Computed values

Task: estimate the DFT-PBEsol result for TlBiS2 (#166) (remark: without LO-TO splitting).
Answer: highest Γ-point phonon frequency 237 cm-1

Q: What does DFT-PBEsol give for TaRuCN (P3m1)?
A: The DOS within ~0.2 eV of EF is 0.350 states/eV per atom, the Fermi velocity averaged over the Fermi surface is 5.817 10⁵ m/s, the intraband plasma frequency ωp (isotropic average) is 5.521 eV, the bare in-plane plasma frequency ωp,ab is 4.544 eV, the free-carrier plasma energy in the c direction is 7.082 eV and the directionally averaged resistivity–mean free path product is 11.47 10⁻¹⁶ Ω m².

Q: What does PBE+D3(BJ) give for 2H-SnS2 (P-3m1) (-0.5% biaxial strain in the (0001) plane)?
A: The atomic volume is 22.4 Å³/atom.

Q: What does DFT-PBEsol give for rhombohedral Sb (#166) (at a pressure of 0.5 GPa)?
A: The ΔV/V0 is -1.102 %.

Q: What does DFT (LDA) give for AuCu3-type ScIn3?
A: The atomic volume is 21.0 Å³/atom.
Experimentally, ScIn3 (Pm-3m) has a volume of 22.18 Å³/atom (diffraction).

Q: What does MACE-MPA-0 (machine-learned potential) give for CoCuAl3 (#156)?
A: The heat of formation is -0.40 eV per atom.

Task: estimate the DFT-HSE06 result for rock-salt LiCl (#225) (at a pressure of 2.5 GPa).
Answer: calculated VBM–CBM gap 8.19 eV
In the lab, LiCl (Fm-3m) at ambient pressure shows a band gap of 9.5 eV (approximate, exciton absorption not clearly separated, optical absorption).

Task: estimate the DFT (LDA) result for SrCu2Se2 (#139).
Answer: atomic volume 18.8 Å³/atom

Q: What does PBEsol on HSE06 bands with spin–orbit coupling give for Ga2AlN3 (#119) (biaxially strained by -0.5% in the (001) plane)?
A: The isotropically averaged electron mobility μe at 300 K is 1198 cm²/(V s), the mean μe in the strained plane at 300 K is 1188 cm²/(V s), the μn (300 K, normal to strain plane) is 1219 cm²/(V s), the one-third of the trace of the hole mobility tensor at 300 K is 79.75 cm²/(V s), the average hole mobility in the strained plane at 300 K is 85.32 cm²/(V s) and the mobility of holes along the normal to the strained plane at T = 300 K is 68.62 cm²/(V s).

Q: What does DFT-PBEsol give for GaAlPSb (#156) (remark: without LO-TO splitting)?
A: The highest Γ-point phonon frequency is 379 cm-1.

Task: estimate the DFT (LDA) result for hcp Ag (P63/mmc) (at 1.5 GPa).
Answer: DOS within ~0.2 eV of EF 0.268 states/eV per atom, Fermi velocity averaged over the Fermi surface 13.69 10⁵ m/s, intraband plasma frequency ωp (isotropic average) 9.376 eV, bare in-plane plasma frequency ωp,ab 9.378 eV, free-carrier plasma energy in the c direction 9.373 eV and directionally averaged resistivity–mean free path product 7.917 10⁻¹⁶ Ω m²
Measurements on Ag (Fm-3m) at ambient pressure find a plasma energy of 9.2 eV (optical constants) and a plasma energy of 9.01 eV.

Q: What does DFT (LDA) give for TaSi2 (#180) (at the lattice parameters of CrSi2)?
A: The DOS within ~0.2 eV of EF is 0.348 states/eV per atom.

Task: estimate the PET-OMAD-S (machine-learned potential) result for inverse perovskite Ba3PbO.
Answer: polycrystalline longitudinal elastic wave velocity vl 3.261 km s⁻¹, isotropic aggregate VS 1.907 km s⁻¹ and Debye temperature from elastic constants 198.2 K

Q: What does DFT-PBEsol give for rhombohedral perovskite LaAlO3 (at a pressure of 4 GPa)?
A: The lattice parameter a is 5.324 angstrom, the c-axis length is 12.98 angstrom, the mass per unit volume is 6.689 g/cc, the mean nearest-neighbour distance is 2.007 angstrom, the shortest Al–X distance (X in the first shell) is 1.888 angstrom and the longest Al bond length in the first coordination shell is 1.888 angstrom.
As measured, LaAlO3 (perovskite, R-3c) at ambient pressure has a = 3.78 Å. As measured, LaAlO3 (pseudocubic perovskite, R-3c) at ambient pressure has a density of 6.51 g/cm³ (single crystal, 298 K).

Q: What does DFT-PBEsol give for Ti2NbTaN4 (#65)?
A: The bulk modulus B0 is 323 GPa.

Q: What does DFT-PBEsol give for InAlO3 (#160)?
A: The electron band mass is 0.26 m_0.